DFT results

We ran PBE0 on Pb at the Li position (Pb<sub>Li</sub>) in tetragonal Li<sub>2</sub>VF<sub>6</sub> in P4<sub>2</sub>/mnm, #136 (1 in every 8 substituted) and found that its theoretical HOMO-LUMO gap is 0.657 eV, its cell spin magnetic moment is 5 Bohr magnetons and its maximum spin magnetic moment on a single atom is 1.462 Bohr magnetons. We ran HSE06 on neutral antisite Si on the Mn sublattice (SiMn) in tetragonal LaMnFeSi<sub>2</sub> in I-4m2, #119 (supercell of 25 atoms) and found that its density of states within about 0.4 eV of the Fermi energy is 0.295 states/eV per atom, its degree of spin polarisation around E<sub>F</sub> is -25.92 %, its cell spin magnetic moment is 28.22 Bohr magnetons and its maximum spin magnetic moment on a single atom is 3.832 Bohr magnetons. When the (100) surface of Au3InSbBi in P21/m (14.8 Å film) is calculated with r2SCAN (remark: doubtful: it includes the strain energy of another functional's geometry), the surface energy γ is 0.36 J m⁻². When neutral antisite Ge on the Mn sublattice (GeMn) in monoclinic MnGeCl<sub>4</sub> in C2/m, #12 (supercell of 36 atoms) is calculated with r2SCAN, the cell spin magnetic moment is 25 Bohr magnetons and the maximum spin magnetic moment on a single atom is 4.533 Bohr magnetons. We ran r2SCAN+rVV10 on tetragonal HgZnS<sub>2</sub> in P-4m2, #115 and found that its theoretical width of the largest electronic gap close to E<sub>F</sub> is 0.901 eV and its theoretical HOMO-LUMO gap is 0.901 eV. We ran PBEsol on orthorhombic BaMgAl<sub>2</sub>Si in Imm2, #44 and found that its density of states within about 0.2 eV of the Fermi energy is 0.310 states/eV per atom, its Hill-averaged shear modulus G<sub>H</sub> is 37.92 GPa, its VRH Young's modulus is 92.13 GPa, its ν (Hill average) is 0.215, its v<sub>L</sub> (polycrystal) is 5.443 km/s and its transverse wave speed c<sub>T</sub> in a polycrystalline solid is 3.281 km/s. We ran HISS+SOC on the rhombohedral bismuth indate (11-20) surface in R3c, #161 (slab thickness = 11.7 Å) (remark: doubtful: it includes the strain energy of another functional's geometry) and found that its surface energy γ is 1.02 J m⁻². We ran HSE06 on neutral antisite Ta on the Nb sublattice (TaNb) in tetragonal TaNbW<sub>6</sub> in P4/mmm, #123 (supercell of 32 atoms) and found that its density of states within about 0.4 eV of the Fermi energy is 0.336 states/eV per atom. When a neutral native Ca interstitial (Ca<sub>i</sub>) in tetragonal Ca<sub>2</sub>Pd<sub>4</sub>PAs<sub>3</sub> in P-4m2, #115 (supercell of 40 atoms) is calculated with HSE12, the density of states within about 0.4 eV of the Fermi energy is 0.269 states/eV per atom. We ran HSE06 on cubic MgRuRhSi in F-43m, #216 and found that its density of states within about 0.2 eV of the Fermi energy is 0.216 states/eV per atom and its average Fermi velocity is 10.41 10⁵ m/s. When MgRuIn2 in Cmcm is calculated with r2SCAN+rVV10, the density of states within about 0.4 eV of the Fermi energy is 0.383 states/eV per atom. We ran PBEsol+D3(BJ) on tetragonal UIrSi<sub>3</sub> in I4mm, #107 and found that its net spin moment is 0.44 μB per atom. Experiment gives it a saturation moment per atom of 0.132 μB (single crystal, in a saturating field, along c, 2 K, magnetisation). When monoclinic YScSe<sub>2</sub>O<sub>6</sub>F<sub>2</sub> in Pm, #6 is calculated with PBE0, the theoretical bandgap energy is 6.08 eV. We ran r2SCAN+D3(BJ) on SiSbTe2S in P1 and found that its median of the optical transition energies is 2.986 eV and its excess enthalpy over a mechanical mixture of R-3 SiSbTe<sub>3</sub> and R-3 SiSbS<sub>3</sub> is 16.06 meV/atom. When neutral antisite Mo on the W sublattice (MoW) (site 3 of 4) in monoclinic W<sub>7</sub>MoN<sub>8</sub> in P2, #3 (supercell of 32 atoms) is calculated with PBEsol, the density of states within about 0.4 eV of the Fermi energy is 0.507 states/eV per atom. When trigonal Ca<sub>3</sub>ScTi<sub>2</sub>O<sub>9</sub> in P-3m1, #164 is calculated with HSE06, the formation energy is -3.03 eV atom⁻¹.